DFT results

| crystal | space group | system | theory | remark | result | experiment |
|---|---|---|---|---|---|---|
| VCrPd14 | P4/mmm | neutral Pd vacancy (site 2 of 5), 32-atom cell, from the pure elements | DFT-r2SCAN | - | energy of formation 1.3 eV | - |
| trigonal ordered SnS0.75Se0.5Te0.75 | P3m1 | Vac_{Se}× (site 2 of 2), 36-atom cell | HSE12 | - | electronic density of states near the Fermi level (within about 0.4 eV) 0.104 states/eV per atom | - |
| orthorhombic ordered WS0.5Se1.5 | Pmm2 | Sb_{Se} (site 1 of 3), 1 in 12 | r2SCAN+rVV10 | - | total magnetic moment per cell 0.938 μB; largest atomic spin magnetic moment 0.137 μB | - |
| tetragonal NaMgAsO4 | I-4 | Mo_{As}, 1 in 5 | DFT-HSE06 | doubtful: it includes the strain energy of another functional's geometry | substitution energy -0.6 eV | - |
| trigonal YAuSi | P31m | - | mBEEF | - | electronic density of states near the Fermi level (within about 0.4 eV) 0.187 states/eV per atom | - |
| triclinic Li2TlMnBr6 | P-1 | (100) surface, 5.2 Å film | DFT (LDA) | - | magnetic moment per atom 0.4 Bohr magnetons per atom | - |
| Pd2AuSn4 | R-3m | neutral Sn-on-Au antisite, 28-atom cell, from the pure elements | rev-vdW-DF2 | doubtful: it includes the strain energy of another functional's geometry | energy of formation 0.9 eV | - |
| tetragonal La2TiIr3Si4 | P-4m2 | H_{i}×, 30-atom cell, from the pure elements | rev-vdW-DF2 | doubtful: it includes the strain energy of another functional's geometry | energy of formation 0.1 eV | - |
| beta-copper(II) orthovanadate | - | F_{O} (site 1 of 4), 1 in 16 | SOGGA11 | not the ground state; doubtful: the moment doesn't fit the electron count, so bands are partly filled on this k-mesh | total magnetic moment per cell 4.388 μB; largest atomic spin magnetic moment 0.581 μB | - |
| BaN3Cl | P21/m | P substituting for N (3-fold site), 1 in 18 | DD-PBE0 | - | theoretical largest E_g near the Fermi energy 4.950 eV; theoretical energy gap between occupied and unoccupied states 4.950 eV | - |
| Cu2SiS3 | - | film, in (010) orientation,, about 11 Å thick (on the ordered crystal's own axes), with Te for the outermost S | rev-vdW-DF2 | - | theoretical bandgap 0.0 eV | - |
| tetragonal IrAl5 | I4/mcm | Vac_{Ir}×, 48-atom cell | DFT-r2SCAN | - | electronic density of states near the Fermi level (within about 0.4 eV) 0.294 states/eV per atom | - |
| tetragonal ZrTi2Nb2N5 | I4mm | (110) surface, 4.4 Å film | DFT-HSE06 | - | theoretical bandgap 0.0 eV | - |
| Ga8Te3Se5 | - | sheet | DFT-PBEsol | doubtful | ionization potential (IP) 5.5 eV | - |
| monoclinic ScInGaN3 | Cc | Y_{Sc}, 1 in 6 | SevenNet-0 (machine-learned potential) | - | substitution energy 0.6 eV | - |
| orthorhombic RbKZnGe | Amm2 | Pb_{K}, 1 in 8 | vdW-DF2 | doubtful | total magnetic moment per cell 0.493 μB; largest atomic spin magnetic moment 0.180 μB | - |
| MgHfO3 | R-3 | neutral Mg-on-Hf antisite, 70-atom cell | DFT-r2SCAN | - | total magnetic moment per cell 2 μB; largest atomic spin magnetic moment 0.384 μB | - |
| monoclinic LaY3Ni8 | Cm | - | DFT-r2SCAN | - | electronic density of states near the Fermi level (within about 0.4 eV) 0.633 states/eV per atom | - |
| Ni8P | I4/mmm | (101) surface, 9.4 Å film | DFT-HSE06 | - | theoretical bandgap 0.0 eV | - |
| monoclinic Hf2Zr2Co2In5 | P2/m | In_{Hf}×, 33-atom cell | DFT-r2SCAN | - | electronic density of states near the Fermi level (within about 0.4 eV) 0.484 states/eV per atom | - |
| scheelite-type calcium molybdenum oxide | I4_1/a | (001) surface, 11.3 Å film | HSE06@PBE | - | theoretical minimum direct band gap 5.194 eV | bulk CaMoO4 (I41/a): band gap = 4.76 eV (single crystal, optical absorption edge) |
| Ba2Au4Zn3Ga | P-4m2 | neutral H interstitial, 30-atom cell, from the pure elements | rMS-RPBEl | doubtful: it includes the strain energy of another functional's geometry | energy of formation 0.3 eV | - |
| tetragonal YPdAl5 | P4/mmm | H_{i}×, 28-atom cell, from the pure elements | SCAN+rVV10 | doubtful: it includes the strain energy of another functional's geometry | energy of formation 0.0 eV | - |
| IrB | P4/nmm | - | DFT-HSE06 | - | electronic density of states near the Fermi level (within about 0.2 eV) 0.236 states/eV per atom; average Fermi velocity 6.823 10⁵ m/s | - |
| Sr3PtIn3Sn2 | P-62m | - | r2SCAN-L | - | mean atomic volume 28 Å3/atom | - |
| CsKC2N10O4 | P1 | - | DFT-HSE06 | - | mixing energy relative to KCN5O2 and CsCN5O2 in the Cc structure 2.137 meV atom⁻¹ | - |
| monoclinic In3SbS6 | P2_1/m | (010) surface, 5.8 Å film | DFT-HSE06 | - | CBM depth below vacuum 4.6 eV | - |
| CdS | R3m | (11-20) surface, 6.2 Å film | DFT-PBEsol | - | γ_surf 0.4 J m⁻² | - |
| ordered Zr0.25Ti0.75Se2 | - | Vac_{Se}× (next to 2 Ti and 1 Zr) in a sheet, 36-atom cell | DFT-HSE06 | doubtful: a hybrid seldom loses a moment, so this one has probably kept a false state from its start | theoretical largest E_g near the Fermi energy 0.446 eV; total magnetic moment per cell 0.000 μB; largest atomic spin magnetic moment 0.412 μB | - |
| orthorhombic Pd6Al5 | Immm | - | DFT-r2SCAN | - | mean atomic volume 15 Å3/atom | - |
| HfFeRhAl | F-43m | (110) surface, 10.8 Å film | DFT-r2SCAN | doubtful | vacuum work function 4.4 eV | - |
| orthorhombic CuGeO3 | Pmma | P substituting for O (3-fold site), 1 in 24 | r2SCAN+D3(BJ) | not the ground state; doubtful | theoretical largest E_g near the Fermi energy 0.504 eV; theoretical energy gap between occupied and unoccupied states 0.299 eV | undoped CuGeO3 (orthorhombic chain germanate, Pmma): band gap = 3.5 eV (optical absorption) |